Computed values

Q: What does r2SCAN+rVV10 give for ordered W0.5Mo0.5Se1.75Te0.25 [Cm] (+0.75% biaxial strain in the (100) plane)?
A: The length of lattice vector a is 27.16 Å, the b is 3.358 Å, the c is 5.809 Å, the density is 7.956 g/cc, the mean nearest-neighbour (NN) spacing is 2.547 Å and the d_min(Se–first shell) is 2.522 Å.

Q: What does PBEsol give for VHfCN [R3m] (+1% uniaxial strain along [1-100])?
A: The length of lattice vector a is 3.098 Å, the c is 14.89 Å, the density is 10.34 g/cc, the mean nearest-neighbour (NN) spacing is 2.136 Å, the d_min(N–first shell) is 2.147 Å and the distance from nitrogen to the furthest atom in its first coordination sphere is 2.223 Å.

Q: What does PBE give for an atomically thin sheet of ordered GaTe0.5Se0.5?
A: The length of lattice vector a is 3.982 Å, the mean nearest-neighbour (NN) spacing is 2.541 Å and the separation of the outermost nuclei along the surface normal is 4.920 Å.

Task: estimate the rev-vdW-DF2 result for CrPCl [P-6m2] (at 2 GPa).
Answer: length of lattice vector a 3.438 Å, c 11.14 Å, density 3.447 g/cc, mean nearest-neighbour (NN) spacing 2.390 Å, d_min(P–first shell) 2.254 Å and distance from phosphorus to the furthest atom in its first coordination sphere 2.283 Å

Q: What does PBE give for PbSnSSe [P4/mmm]?
A: The length of lattice vector a is 4.280 Å, the c is 6.032 Å, the density is 6.567 g/cc and the mean nearest-neighbour (NN) spacing is 3.016 Å.

Task: estimate the r2SCAN result for double perovskite LiSr2ReO6 [Fm-3m] (+1% uniaxial strain along [111]).
Answer: length of lattice vector a 7.863 Å, density 6.345 g/cc, mean nearest-neighbour (NN) spacing 2.070 Å, d_min(Li–first shell) 2.061 Å, distance from lithium to the furthest atom in its first coordination sphere 2.061 Å and average lateral strain -0.208 %

Q: What does PBEsol give for Bi4NO4Br [C2/m] (-4.5% uniaxial strain along [010])?
A: The length of lattice vector a is 11.96 Å, the b is 3.434 Å, the c is 8.684 Å, the density is 9.391 g/cc, the mean nearest-neighbour (NN) spacing is 2.293 Å and the d_min(O–first shell) is 2.168 Å.

Task: estimate the PBEsol result for Mg2OsH6 [Fm-3m] (-1.5% biaxial strain in the (111) plane).
Answer: length of lattice vector a 6.566 Å, density 5.749 g/cc, mean nearest-neighbour (NN) spacing 1.828 Å, d_min(Mg–first shell) 2.303 Å, distance from magnesium to the furthest atom in its first coordination sphere 2.341 Å and lattice strain Δd/d_0 of the (111) planes 0.846 %
As measured, unstrained Mg2OsH6 (K2PtCl6 type, Fm-3m) has a = 6.683 Å (powder, X-ray and neutron diffraction).

Task: estimate the r2SCAN result for Mg5Au [R32].
Answer: length of lattice vector a 5.302 Å, c 14.67 Å, density 4.442 g/cc and mean nearest-neighbour (NN) spacing 3.006 Å

Task: estimate the rev-vdW-DF2 result for PtMoS4 [P2/m] (at 2 GPa).
Answer: length of lattice vector a 5.073 Å, b 3.382 Å, c 6.225 Å, density 6.521 g/cc, mean nearest-neighbour (NN) spacing 2.407 Å and d_min(Mo–first shell) 2.398 Å

Q: What does r2SCAN give for ordered GaP0.5Sb0.5 [R3m] (at 8 GPa)?
A: The length of lattice vector a is 3.959 Å, the c is 19.56 Å, the density is 5.481 g/cc and the mean nearest-neighbour (NN) spacing is 2.364 Å.

Task: estimate the r2SCAN result for Na2Cu4S3 [C2/m] (-1.2% biaxial strain in the (010) plane).
Answer: length of lattice vector a 15.78 Å, b 3.824 Å, c 10.07 Å, density 4.551 g/cc, mean nearest-neighbour (NN) spacing 2.391 Å and d_min(Cu–first shell) 2.248 Å
As measured, Na2Cu4S3 (C2/m) has a = 15.63, b = 3.86, c = 10.33 Å (diffraction, on the paper's own axes). As measured, unstrained Na2Cu4S3 (Ag4K2S3 type, C2/m) has a density of 4.45 g/cm³ (single crystal, directly measured density).